Simulation summary

According to MACE-MPA-0 (machine-learned potential), ZrHf3O8 (C222) (remark: without LO-TO splitting) has a highest zone-center phonon of 702 cm⁻¹.

According to PET-OMat-S (machine-learned potential), HfNiSi2 (Pmma, orthorhombic) (remark: without LO-TO splitting) has a highest zone-center phonon of 405 cm⁻¹.

According to PET-MAD-S 1.6 (machine-learned potential), ScInSn (F-43m, cubic) (remark: without LO-TO splitting) has a highest zone-center phonon of 168 cm⁻¹.

At the PET-OMat-S (machine-learned potential) level, ordered W0.5Mo0.5 (Cmme, orthorhombic) (at 6 GPa) (remark: without LO-TO splitting) shows a highest zone-center phonon of 257 cm⁻¹.

According to GGA-PBE, Sc2GaAlN4 (R3m) (at 6 GPa) (remark: without LO-TO splitting) has a highest zone-center phonon of 709 cm⁻¹.

At the MACE-MPA-0 (machine-learned potential) level, Al2GeSiO7 (Cm, monoclinic) (remark: without LO-TO splitting) shows a highest zone-center phonon of 1081 cm⁻¹.

According to PET-OMat-S (machine-learned potential), CuAu-ordered GaP0.5As0.5 (remark: without LO-TO splitting) has a highest zone-center phonon of 332 cm⁻¹.

At the PET-OMAD-S (machine-learned potential) level, SrGaSiH (P3m1, trigonal) (remark: without LO-TO splitting) shows a highest zone-center phonon of 1077 cm⁻¹.

At the PET-MAD-S 1.6 (machine-learned potential) level, KLuF4 (R-3m, rhombohedral) (remark: without LO-TO splitting) shows a highest zone-center phonon of 464 cm⁻¹.

At the PET-MAD-S 1.6 (machine-learned potential) level, InLiO (P4/mmm, tetragonal) (at 7.5 GPa) (remark: without LO-TO splitting) shows a highest zone-center phonon of 390 cm⁻¹.

According to MACE-MPA-0 (machine-learned potential), Fe7Pt8Ni (Cmmm, orthorhombic) (remark: without LO-TO splitting) has a highest zone-center phonon of 241 cm⁻¹.

At the GGA-PBEsol level, Ga6P2AsSb3 (Pmm2, orthorhombic) (remark: without LO-TO splitting) shows a highest zone-center phonon of 332 cm⁻¹.

According to r²SCAN, Ir3Pb2Se2 (R-3m, rhombohedral) (remark: without LO-TO splitting) has a highest zone-center phonon of 264 cm⁻¹.

Experimentally, unstrained GaN (F-43m) has a highest zone-centre phonon of 552 cm⁻¹. At the SevenNet-l3i5 (machine-learned potential) level, GaN (Fm-3m, cubic) (on the lattice of AlN) (remark: without LO-TO splitting) shows a highest zone-center phonon of 352 cm⁻¹.

At the PET-MAD-S 1.6 (machine-learned potential) level, Hf3Si3N8 (Pm, monoclinic) (remark: without LO-TO splitting) shows a highest zone-center phonon of 1022 cm⁻¹.

Experimentally, GeO2 (P42/mnm) has a highest zone-centre phonon of 873 cm⁻¹ (rutile-type, 300 K, micro-Raman spectroscopy). At the MACE-MPA-0 (machine-learned potential) level, rutile GeO2 (P42/mnm, tetragonal) (remark: without LO-TO splitting) shows a highest zone-center phonon of 775 cm⁻¹.

At the rev-vdW-DF2 level, HfMoS4 (P-6m2) (remark: without LO-TO splitting) shows a highest zone-center phonon of 425 cm⁻¹.

Measurements on Ge0.25Si0.75 (diamond-type random alloy, Fd-3m) find a highest zone-centre phonon of 502 cm⁻¹ (film, 300 K, Raman scattering). According to PET-OMat-S (machine-learned potential), ordered Ge0.25Si0.75 (P21/m, monoclinic) (at 3 GPa) (remark: without LO-TO splitting) has a highest zone-center phonon of 510 cm⁻¹.

According to PET-OMAD-S (machine-learned potential), Mg2Ni3O8 (P63mc) (remark: without LO-TO splitting) has a highest zone-center phonon of 722 cm⁻¹.

At the GFN1-xTB (tight binding) level, In2PAs (P-4m2) (remark: without LO-TO splitting) shows a highest zone-center phonon of 327 cm⁻¹.

At the AM05 level, SnFCl (P4/nmm, tetragonal) (remark: without LO-TO splitting) shows a highest zone-center phonon of 291 cm⁻¹.

At the PET-OMAD-S (machine-learned potential) level, Ba2InNbO6 (P4/mmm, tetragonal) (remark: without LO-TO splitting) shows a highest zone-center phonon of 717 cm⁻¹.

Experiment gives Si0.5Ge0.5 (diamond-type random alloy, Fd-3m) a highest zone-centre phonon of 490 cm⁻¹ (film, 300 K, Raman scattering). At the GFN1-xTB (tight binding) level, zinc-blende SiGe (F-43m) (remark: without LO-TO splitting) shows a highest zone-center phonon of 332 cm⁻¹.

At the GGA-PBE level, TaW (Cmmm, orthorhombic) (remark: without LO-TO splitting) shows a highest zone-center phonon of 191 cm⁻¹.